{"formula": "rock-salt calcium oxide", "case": "-2.4% (110) biaxial strain", "xc": "DFT (r2SCAN)", "mean atomic volume [Å³/atom]": 13, "expt.": "unstrained CaO (Fm-3m): volume = 13.97 Å³/atom (293 K, diffraction)"}
{"formula": "Pd3MnFe4", "sg": "#123", "xc": "DFT (r2SCAN)", "mean atomic volume [Å³/atom]": 14}
{"formula": "TaCo2Al", "sg": "Fm-3m", "case": "+1% biaxial strain in the (110) plane", "xc": "MACE-MPA-0 (machine-learned potential)", "mean atomic volume [Å³/atom]": 13}
{"formula": "PbPd6La", "sg": "#123", "xc": "DFT (PBEsol)", "mean atomic volume [Å³/atom]": 17}
{"formula": "BiGaIn6", "sg": "#123", "case": "+3% (100) biaxial strain", "xc": "DFT (r2SCAN)", "mean atomic volume [Å³/atom]": 26}
{"formula": "yttrium borate", "sg": "#167", "xc": "DFT (PBEsol)", "mean atomic volume [Å³/atom]": 12, "expt.": "YBO3 (Cmcm): volume = 10.89 Å³/atom (diffraction)"}
{"formula": "GaY2Sc2N5", "sg": "#166", "xc": "r2SCAN+rVV10", "mean atomic volume [Å³/atom]": 12}
{"formula": "Ni3S", "sg": "C2/m", "case": "at 5 GPa", "xc": "DFT (r2SCAN)", "mean atomic volume [Å³/atom]": 11}
{"formula": "thortveitite-type indium germanate", "xc": "r2SCAN-L", "mean atomic volume [Å³/atom]": 13, "expt.": "volume = 12.54 Å³/atom (diffraction)"}
{"formula": "SnPb3SeTe2S", "sg": "#25", "case": "Pmm2 site ordering, fraction of unlike pairs = 62%", "xc": "DFT (PBEsol)", "mean atomic volume [Å³/atom]": 31}
{"formula": "Cu4CdSnS6", "sg": "P2/m", "xc": "hybrid DFT (HSE06)", "mean atomic volume [Å³/atom]": 18}
{"formula": "Cd5MgS6", "sg": "#21", "xc": "DFT (PBEsol)", "mean atomic volume [Å³/atom]": 24}
{"formula": "AgRhMg5", "sg": "#123", "xc": "PET-OMAD-S (machine-learned potential)", "mean atomic volume [Å³/atom]": 19}
{"formula": "AgCu7", "sg": "#225", "xc": "LDA+SOC", "mean atomic volume [Å³/atom]": 12}
{"formula": "KTaO3", "sg": "Pm-3m", "case": "-2% biaxial strain in the (110) plane", "xc": "DFT (r2SCAN)", "mean atomic volume [Å³/atom]": 12, "expt.": "unstrained KTaO3 (Pm-3m): volume = 12.69 Å³/atom (298 K, diffraction)"}
{"formula": "CsCl-type AlPd", "xc": "DFT (PBEsol)", "mean atomic volume [Å³/atom]": 14}
{"formula": "PtSr2H4", "sg": "#139", "xc": "DFT (r2SCAN)", "mean atomic volume [Å³/atom]": 15}
{"formula": "Zr5W3", "sg": "P4/mmm", "xc": "SevenNet-l3i5 (machine-learned potential)", "remark": "doubtful: it relaxed to a cell whose proportions differ from the given one's by over 8%", "mean atomic volume [Å³/atom]": 20}
{"formula": "CdZn3O4", "sg": "P-4m2", "case": "-0.75% biaxial strain in the (001) plane", "xc": "hybrid DFT (HSE06)", "mean atomic volume [Å³/atom]": 13}
{"formula": "CuPtNi2Al2", "sg": "Amm2", "case": "-0.8% uniaxial strain along [001]", "xc": "DFT (PBEsol)", "mean atomic volume [Å³/atom]": 12}
{"formula": "Sr2P2O2Se3", "sg": "#12", "xc": "DFT (r2SCAN)", "mean atomic volume [Å³/atom]": 22}
{"formula": "CdH12TeO9", "sg": "#146", "xc": "MACE-MPA-0 (machine-learned potential)", "mean atomic volume [Å³/atom]": 10}
{"formula": "MoCrP2", "sg": "#164", "xc": "DFT (PBEsol)", "mean atomic volume [Å³/atom]": 13}
{"formula": "Ta7W", "sg": "R-3m", "xc": "MS-B86bl", "mean atomic volume [Å³/atom]": 17}